DFT results

[MACE-MPA-0 (machine-learned potential)] KSiN5O2 (P21/c): V/N = 15 Å^3/atom
[BEEF-vdW] Cr8Al (I4/mmm): density of states within about 0.2 eV of the Fermi energy = 0.737 states/eV per atom
[r²SCAN] Ag2In5 (C2/m): V/N = 23 Å^3/atom
[DFT-LDA] hexagonal zinc telluride (P63mc), under uniaxial strain of +1% in the [11-20] direction: calculated band gap = 1.3 eV [expt.: ZnTe (P63mc): band gap = 2.3 eV (nanostructure, micro-photoluminescence of single nanowires at room temperature)]
[HSEsol] CdHg3STe3 (Amm2): calculated band gap = 0.0 eV
[HSE] CrTaNbN3 (P3m1): calculated band gap = 0.0 eV
[GGA-PBEsol] NbPt5Zn2 (I4/mmm): V/N = 15 Å^3/atom
[r²SCAN] Ca2MnO3 (Immm): largest atomic spin magnetic moment = 4.481 μ_B, 50th-percentile optical transition energy = 8.890 eV
[r2SCAN+D3(BJ)] TeAsI (P21/m), +2.4% (100) biaxial strain, out-of-plane dimension fixed: CBM effective mass = 0.27 m₀
[HSE06+D3(BJ)] HfVS4 (C2/m), at the lattice parameters of HfSnS4: magnetic moment per atom = 0.2 μB per atom
[GGA-PBEsol] LiBiSi2O6 (R3): hole eff. mass (directional harmonic avg.) = 1.193 m₀
[HSE06+D3(BJ)] C18H14O2S2 (P-1): calculated minimum direct band gap = 1.630 eV